First-principles data

| crystal | space group | case | method | remark | result | experiment |
|---|---|---|---|---|---|---|
| Sc2TiNbGe2 | P-4m2 | under biaxial strain of -1.5% in the (001) plane | DFT (r2SCAN) | - | lattice constant a 3.854 angstrom; lattice constant c 7.417 angstrom; theoretical density 5.667 g/cm3; average distance from each atom to its closest neighbor 2.757 angstrom; shortest Sc–neighbor distance in the first coordination shell 2.793 angstrom; longest Sc bond length in the first coordination shell 2.870 angstrom | - |
| Ba2IrHgN | P4/mmm | - | HISS | - | density of states within about 0.2 eV of the Fermi energy 0.399 states/eV per atom | - |
| Ge2TeSe6 | C2/m | under biaxial strain of +0.8% in the (010) plane | r²SCAN+rVV10 | - | longest Te bond length in the first coordination shell 2.793 angstrom; out-of-plane strain normal to (010) -0.377 % | - |
| Co2Pt | Cmcm | uniaxial ε_[100] = -3.6%, ε⊥ = 0 | MEAM (force field) | - | energy relative to the unstrained structure 17.23 meV/atom; uniaxial stress (tension positive) -12.62 GPa | - |
| HfTaSe4 | P-3m1 | - | r²SCAN+D3(BJ) | - | formation energy -1.21 eV per atom | - |
| C4H10Se | P21 | at 3 GPa | HSE06+D3(BJ) | - | calculated smallest direct gap 4.489 eV; orientationally averaged effective hole mass (harmonic average) 2.869 mₑ | - |
| Ru5Co3PtNi | P4mm | - | DFT (PBEsol) | doubtful | density of states within about 0.2 eV of the Fermi energy 1.289 states/eV per atom; electron spin polarization in an energy window around EF -4.74 % | - |
| Y2Se3 | P-3m1 | +1.5% shear strain between [1-100] and [0001] | DFT (PBEsol) | - | orientationally averaged effective hole mass (harmonic average) 0.258 mₑ; median photon energy of the optical transitions 4.260 eV; energy relative to the unstrained structure 0.690 meV/atom; shear stress component 0.574 GPa | - |
| ordered Hf0.5Ti2.5C2 | P3m1 | - | HSE12s | - | calculated band gap 0.00 eV | - |
| zinc hexafluorogermanate | P-31c | - | HSEsol | - | calculated smallest direct gap 6.996 eV; median photon energy of the optical transitions 16.55 eV | - |
| Cu2HgGeS2Te2 | Fmm2 | - | PET-OMAD-S (machine-learned potential) | - | polycrystalline shear modulus in the Voigt-Reuss-Hill approximation 18.36 GPa; Hill-averaged Young's modulus 49.93 GPa; Poisson's ratio (Voigt–Reuss–Hill average) 0.360; longitudinal wave velocity of the polycrystalline aggregate 3.636 km/s; vt (polycrystal) 1.702 km/s; elastic Debye temperature θD 199.0 K | - |
| niobium arsenide | Cmcm | - | mBEEF | - | calculated band gap 0.00 eV | NbAs (I41md): band gap 0 eV (a metal, no gap) |